Na2CoRuO4 (C2/m), +1.6% biaxial strain in the (100) plane; PET-OMat-S (machine-learned potential); cell volume per atom: 11.3 Å³ per atom
calcite-type zinc carbonate, +1.5% uniaxial strain along [1-100], other dimensions held; DFT-PBEsol; computed min. direct gap: 4.526 eV
HfO2 (Pca21), -1% uniaxial strain along [100]; PET-OMAD-S (machine-learned potential); cell volume per atom: 10.9 Å³ per atom [measured: unstrained HfO2 (P21/c): volume 11.53 Å³/atom (diffraction)]
Ge4 S1 Se3 (#6), -2% biaxial strain in the (001) plane; DFT (LDA); orientationally averaged effective hole mass (harmonic average): 0.282 m_0
Mo1 O6 W1 (#99), +2.4% biaxial strain in the (110) plane; DFT-PBEsol (remark: doubtful: the cells may differ in a second way, such as a distortion that only some of them made, so their differences needn't come from the stated change); electron effective mass: 0.39 m_0
rock-salt zinc telluride (#225); DFT-PBE (remark: doubtful); ρ: 6.704 g/cm^3; mean NN distance: 2.881 Å; lattice parameter a: 5.761 Å; mean Zn-site bond distance (CN = 6): 2.881 Å [measured: ZnTe (F-43m): density 5.7 g/cm³ (300 K)]
chalcopyrite copper gallium diselenide, +3% biaxial strain in the (001) plane, other dimensions held; MACE-MPA-0 (machine-learned potential); elastic strain energy: 15.11 meV/atom; average in-plane stress (σ_xx + σ_yy)/2 (tensile > 0): 3.305 GPa
CaF2 (calcium fluoride) (#225), -1.5% uniaxial strain along [110]; DFT-r2SCAN; ρ: 3.219 g/cm^3; mean NN distance: 2.345 Å; shortest Ca–neighbor distance in the first coordination shell: 2.345 Å; largest Ca–ligand distance in the first coordination shell: 2.368 Å; mean transverse normal strain: 0.476 % [measured: unstrained CaF2 (cubic, Fm-3m): density 3.18 g/cm³ (293 K)]